Formula & Space group & System & experimental value & Theory & Result \\
\hline
Al$_3$V$_3$N$_8$ & Pm & (100)-plane biaxial strain: +1% & - & DFT-PBEsol & d$_{max}$ from V to its first coordination shell 2.162 angstrom; strain component in the direction normal to (100) -0.873 % \\
Sc$_2$AlGaSiO$_8$ & Cm & under biaxial strain of +2% in the (010) plane, other dimensions fixed & - & DFT-PBEsol & ⟨d$_{NN}$⟩ 1.888 angstrom; distance from scandium to the closest atom in its first coordination shell 1.954 angstrom; d$_{max}$ from Sc to its first coordination shell 2.082 angstrom \\
yavapaiite-type BaMoP$_2$O$_8$ & - & uniaxially strained by -1% along [001] & unstrained BaMoP2O8 (C2/m): volume 14.06 Å³/atom (diffraction) & DFT-PBEsol & volume per atom 14 Å3/atom \\
HfZrS$_4$ & Pmmn & - & - & DFT-PBE & volume per atom 21 Å3/atom \\